At the PET-OMat-S (machine-learned potential) level, Pb₂SnGe₈Si₃ (Cm, #8) shows a G_Hill of 31.16 GPa, an E_VRH of 77.39 GPa, a largest normal-mode wavenumber at the simulation cell's Brillouin-zone center of 426.7 cm-1 and an alloy formation enthalpy from the Cm parent compounds Sn₃Ge₈Si₃ and Pb₃Ge₈Si₃ of 8.236 meV atom⁻¹.

According to Stillinger-Weber (force field), metacinnabar (mercury(II) sulfide) has a G_Hill of 24.21 GPa, an E_VRH of 64.98 GPa, a c11 of 92.76 GPa, a c12 of 56.49 GPa, a c44 of 29.37 GPa and a Voigt-Reuss-Hill Poisson ratio ν_VRH of 0.342. When it is measured, the C11 is 81.3 GPa (cubic), the C12 is 62.2 GPa (β, 300 K) and the C44 is 26.4 GPa (cubic).

At the PET-OMAD-S (machine-learned potential) level, Ga₂AsN (P4̄m2, #115) shows a G_Hill of 61.75 GPa, an E_VRH of 154.6 GPa and an alloy formation enthalpy from the F4̄3m parent compounds GaAs and GaN of 294.1 meV atom⁻¹.

According to PET-OMat-S (machine-learned potential), CrTaO4 (Cmmm) has a G_Hill of 90.66 GPa, an E_VRH of 236.8 GPa, a Voigt-Reuss-Hill Poisson ratio ν_VRH of 0.306, a speed of sound (longitudinal, polycrystalline) of 6.677 km s⁻¹, a transverse acoustic velocity v_T in polycrystalline form of 3.529 km s⁻¹ and a θ_D from elastic constants of 523.5 K. Experiment gives CrTaO4 (alloy, P42/mnm) a shear modulus of 107 GPa and a Young's modulus of 268 GPa.

According to SevenNet-l3i5 (machine-learned potential), Zr3C2 (R-3c) has a G_Hill of 73.17 GPa, an E_VRH of 193.9 GPa, a c11 of 273.0 GPa, a c12 of 131.9 GPa, a c13 of 140.9 GPa and a c33 of 292.2 GPa.

At the PET-OMat-S (machine-learned potential) level, Al₆AgCo₃Ru₂ (P3̄m1, #164) shows a G_Hill of 64.85 GPa, an E_VRH of 172.0 GPa, a c11 of 284.6 GPa, a c12 of 123.5 GPa, a c13 of 97.43 GPa and a c33 of 279.6 GPa.

According to PET-MAD-S 1.6 (machine-learned potential), Mg₆SeSTe₄ (C2/m, #12) has a G_Hill of 35.40 GPa, an E_VRH of 86.48 GPa, a largest normal-mode wavenumber at the simulation cell's Brillouin-zone center of 303.8 cm-1, a Voigt-Reuss-Hill Poisson ratio ν_VRH of 0.222, a speed of sound (longitudinal, polycrystalline) of 4.716 km s⁻¹ and a transverse acoustic velocity v_T in polycrystalline form of 2.821 km s⁻¹.

At the PET-OMat-S (machine-learned potential) level, Ga₄In₄P₂Sb₅As (Fmm2, #42) shows a G_Hill of 25.50 GPa, an E_VRH of 64.44 GPa, a largest normal-mode wavenumber at the simulation cell's Brillouin-zone center of 289.7 cm-1 and an alloy formation enthalpy from the Pmm2 parent compounds In₂Ga₂PAs₃ and In₂Ga₂PSb₃ of 5.346 meV atom⁻¹.

According to MACE-MPA-0 (machine-learned potential), Ge₅SiN₈ (F4̄3m, #216) has a G_Hill of 165.5 GPa, an E_VRH of 393.6 GPa, a c11 of 359.5 GPa, a c12 of 136.8 GPa and a c44 of 215.9 GPa.

At the PET-OMat-S (machine-learned potential) level, SnSiGe₂ (P4̄m2, #115) shows a G_Hill of 35.01 GPa, an E_VRH of 86.58 GPa, an alloy formation enthalpy from the F4̄3m parent compounds SiGe and SnGe of 47.63 meV atom⁻¹, a Voigt-Reuss-Hill Poisson ratio ν_VRH of 0.237, a speed of sound (longitudinal, polycrystalline) of 4.637 km s⁻¹ and a transverse acoustic velocity v_T in polycrystalline form of 2.724 km s⁻¹.

At the MACE-MPA-0+D3(BJ) (machine-learned potential) level, InAl₂GaZn₂O₈ (C2/m, #12) shows a G_Hill of 78.68 GPa, an E_VRH of 205.2 GPa, a largest normal-mode wavenumber at the simulation cell's Brillouin-zone center of 661.2 cm-1, an alloy formation enthalpy from the R3̄m parent compounds Zn₂GaAl₃O₈ and Zn₂GaIn₃O₈ of 34.13 meV atom⁻¹, a Voigt-Reuss-Hill Poisson ratio ν_VRH of 0.304 and a speed of sound (longitudinal, polycrystalline) of 7.122 km s⁻¹.

At the MACE-MPA-0 (machine-learned potential) level, InBP₂ (R3m, #160) shows a G_Hill of 22.46 GPa, an E_VRH of 61.01 GPa, a c11 of 84.29 GPa, a c12 of 42.12 GPa, a c13 of 76.16 GPa and a c33 of 180.0 GPa.

According to DFT (PBEsol), Y3GaO6 (R3) has a G_Hill of 61.16 GPa, an E_VRH of 161.7 GPa, a largest normal-mode wavenumber at the simulation cell's Brillouin-zone center of 607.0 cm-1, an alloy formation enthalpy from the R3̄c parent compounds Y₂O₃ and Ga₂O₃ of 53.54 meV atom⁻¹, a Voigt-Reuss-Hill Poisson ratio ν_VRH of 0.322 and a speed of sound (longitudinal, polycrystalline) of 6.483 km s⁻¹.

At the PET-OMat-S (machine-learned potential) level, TaNb3Mo2 (P-3m1) shows a G_Hill of 30.84 GPa, an E_VRH of 87.98 GPa, a largest normal-mode wavenumber at the simulation cell's Brillouin-zone center of 231.6 cm-1, an alloy formation enthalpy from the Pm3̄m parent compounds TaNb and NbMo of 8.082 meV atom⁻¹, a Voigt-Reuss-Hill Poisson ratio ν_VRH of 0.426 and a speed of sound (longitudinal, polycrystalline) of 4.803 km s⁻¹.

At the MACE-MPA-0+D3(BJ) (machine-learned potential) level, HfZrBr8 (P2) shows a G_Hill of 7.12 GPa, an E_VRH of 17.64 GPa, a largest normal-mode wavenumber at the simulation cell's Brillouin-zone center of 283.5 cm-1 and a Voigt-Reuss-Hill Poisson ratio ν_VRH of 0.239.

According to DFT (PBEsol), Ga₄ScYN₆ (Cm, #8) has a G_Hill of 63.49 GPa, an E_VRH of 168.8 GPa and a Voigt-Reuss-Hill Poisson ratio ν_VRH of 0.329.

According to MACE-MPA-0 (machine-learned potential), IrTiO₄ (Cmmm, #65) has a G_Hill of 71.37 GPa and an E_VRH of 192.0 GPa.

At the PET-OMat-S (machine-learned potential) level, WCrTi₂C₄ (R3̄m, #166) shows a G_Hill of 158.1 GPa, an E_VRH of 393.3 GPa, a c11 of 467.8 GPa, a c12 of 147.6 GPa, a c13 of 160.6 GPa and a c33 of 428.8 GPa.

According to PET-OMAD-S (machine-learned potential), Cd₃ZnP₈ (C222, #21) has a G_Hill of 27.93 GPa, an E_VRH of 71.32 GPa, a largest normal-mode wavenumber at the simulation cell's Brillouin-zone center of 449.1 cm-1, an alloy formation enthalpy from the I4122 parent compounds CdP₂ and ZnP₂ of 4.003 meV atom⁻¹, a Voigt-Reuss-Hill Poisson ratio ν_VRH of 0.277 and a speed of sound (longitudinal, polycrystalline) of 4.571 km s⁻¹.

According to DFT (PBEsol), Ga₃AsP₂O₁₂ (C2, #5) has a G_Hill of 24.66 GPa, an E_VRH of 60.34 GPa, a largest normal-mode wavenumber at the simulation cell's Brillouin-zone center of 1155 cm-1, an alloy formation enthalpy from the P3121 parent compounds GaPO₄ and GaAsO₄ of 0.976 meV atom⁻¹, a Voigt-Reuss-Hill Poisson ratio ν_VRH of 0.223 and a speed of sound (longitudinal, polycrystalline) of 4.299 km s⁻¹.

According to PET-OMAD-S+D3(BJ) (machine-learned potential), Sn₅GeC₆ (P31m, #157) has a G_Hill of 89.66 GPa, an E_VRH of 221.4 GPa, a largest normal-mode wavenumber at the simulation cell's Brillouin-zone center of 682.5 cm-1, an alloy formation enthalpy from the P63mc parent compounds SnC and GeC of 13.97 meV atom⁻¹, a Voigt-Reuss-Hill Poisson ratio ν_VRH of 0.235 and a Vickers hardness (empirical model) of 13.54 GPa.

At the PET-OMAD-S (machine-learned potential) level, Zn₃Hg₂S₄Se (Imm2, #44) shows a G_Hill of 23.76 GPa, an E_VRH of 63.68 GPa, a Voigt-Reuss-Hill Poisson ratio ν_VRH of 0.340, a speed of sound (longitudinal, polycrystalline) of 4.025 km s⁻¹, a transverse acoustic velocity v_T in polycrystalline form of 1.981 km s⁻¹ and a θ_D from elastic constants of 236.1 K.

At the PET-OMAD-S (machine-learned potential) level, WHfCN (P3m1, #156) shows a G_Hill of 172.6 GPa, an E_VRH of 431.1 GPa, a c11 of 523.1 GPa, a c12 of 141.5 GPa, a c13 of 154.8 GPa and a c33 of 640.7 GPa.

According to SevenNet-l3i5 (machine-learned potential), Ni₂PtFe (Pmmm, #47) has a G_Hill of 61.31 GPa, an E_VRH of 166.5 GPa, a Voigt-Reuss-Hill Poisson ratio ν_VRH of 0.358, a speed of sound (longitudinal, polycrystalline) of 4.734 km s⁻¹, a transverse acoustic velocity v_T in polycrystalline form of 2.225 km s⁻¹ and a θ_D from elastic constants of 322.6 K.

According to MACE-MPA-0 (machine-learned potential), AlGaLa₂O₆ (R3̄, #148) (remark: doubtful: the cell is unstable against strain in DFT) has a G_Hill of 91.69 GPa, an E_VRH of 235.2 GPa, a c11 of 312.4 GPa, a c12 of 132.0 GPa, a c13 of 100.4 GPa and a c33 of 332.0 GPa.

According to MACE-MPA-0 (machine-learned potential), Zn₃STe₂ (P3m1, #156) has a G_Hill of 18.40 GPa, an E_VRH of 48.60 GPa, a c11 of 69.61 GPa, a c12 of 37.56 GPa, a c13 of 24.55 GPa and a c33 of 93.95 GPa.

According to SevenNet-0+D3(BJ) (machine-learned potential), AlAuSe₂ (Pmn2₁, #31) has a G_Hill of 15.47 GPa, an E_VRH of 40.37 GPa and a Voigt-Reuss-Hill Poisson ratio ν_VRH of 0.305.

According to PET-OMat-S (machine-learned potential), Zn2GeSiN4 (Pc) has a G_Hill of 104.5 GPa and an E_VRH of 261.8 GPa.

According to MACE-MPA-0 (machine-learned potential), Ga₂InScO₆ (Cm, #8) has a G_Hill of 58.96 GPa, an E_VRH of 153.5 GPa, a largest normal-mode wavenumber at the simulation cell's Brillouin-zone center of 672.0 cm-1, an alloy formation enthalpy from the C2/m parent compounds InGaO₃ and ScGaO₃ of 8.355 meV atom⁻¹, a Voigt-Reuss-Hill Poisson ratio ν_VRH of 0.302 and a speed of sound (longitudinal, polycrystalline) of 6.287 km s⁻¹.

At the DFT (PBEsol) level, Cd₂SiGeAs₄ (I4̄, #82) shows a G_Hill of 30.55 GPa, an E_VRH of 79.04 GPa, a largest normal-mode wavenumber at the simulation cell's Brillouin-zone center of 371.0 cm-1, an alloy formation enthalpy from the I4̄2d parent compounds CdSiAs₂ and CdGeAs₂ of 0.126 meV atom⁻¹, a Voigt-Reuss-Hill Poisson ratio ν_VRH of 0.293 and a speed of sound (longitudinal, polycrystalline) of 4.424 km s⁻¹.

At the RPBE level, HgZnTe₂ (P4̄m2, #115) shows a G_Hill of 16.78 GPa, an E_VRH of 43.73 GPa, an alloy formation enthalpy from the F4̄3m parent compounds HgTe and ZnTe of 8.190 meV atom⁻¹, a Voigt-Reuss-Hill Poisson ratio ν_VRH of 0.303, a speed of sound (longitudinal, polycrystalline) of 3.096 km s⁻¹ and a transverse acoustic velocity v_T in polycrystalline form of 1.645 km s⁻¹.

At the PET-OMAD-S (machine-learned potential) level, Zn₃Hg₃Se₃Te₂S (P31m, #157) shows a G_Hill of 17.75 GPa, an E_VRH of 47.80 GPa, a largest normal-mode wavenumber at the simulation cell's Brillouin-zone center of 275.7 cm-1, an alloy formation enthalpy from the P3m1 parent compounds HgZnSeTe and HgZnSeS of -6.514 meV atom⁻¹, a Voigt-Reuss-Hill Poisson ratio ν_VRH of 0.346 and a speed of sound (longitudinal, polycrystalline) of 3.315 km s⁻¹.